Within G₀W₀@r2SCAN, K4MgZnSn2 (space group C2/m) (start: r²SCAN) is found to have a minimum direct G0W0 band gap (r2SCAN starting point) of 1.09 eV and a minimum direct gap minus fundamental gap from G0W0 on top of r2SCAN of 0.28 eV. dinickel silicide (Ni2Si) (space group Cmc21) was studied in r2SCAN, where its net magnetic moment μ equals 0.00 μ_B/atom. Within r2SCAN+U, Fe1 La1 O4 (space group I41/amd) is found to have a ρ_calc of 4.76 g/cm3 and a decomposition energy (negative if stable) of 203 meV atom⁻¹. Within r2SCAN, Ag2 B1 Pd6 (space group P-3m1) is found to have a V/N of 14.7 Å³/atom. Al1 Cr1 O3 (space group P21/m) was studied in r2SCAN+U, where its site magnetic moment (max.) equals 2.37 μB, its magnetization equals 0.00 T and its energy by which FM order is favored over the best competing order equals -7.4 meV per magnetic atom. Within r2SCAN, F1 Na1 Ni1 O4 S1 (space group C2/c) is found to have a ρ_calc of 3.63 g/cm3, a decomposition energy (negative if stable) of -15 meV atom⁻¹ and an atomization energy per atom of 4.45 eV/atom. Within r2SCAN, Hf4 La2 O11 (space group C2) is found to have a net magnetic moment μ of 0.00 μ_B/atom. lithium cobalt phosphate (LiCoPO4) (space group Pc) was studied in r2SCAN+U, where its site magnetic moment (max.) equals 2.53 μB, its magnetization equals 0.00 T and its energy by which FM order is favored over the best competing order equals -3 meV per magnetic atom. In the lab, LiCoPO4 (olivine, Pnma) shows an ordered moment of 3.35 μB (for Co). In the lab, LiCoPO4 (olivine, orthorhombic, Pnma) shows a saturation moment per atom of 0.5143 μB (along b, pulsed-field magnetization).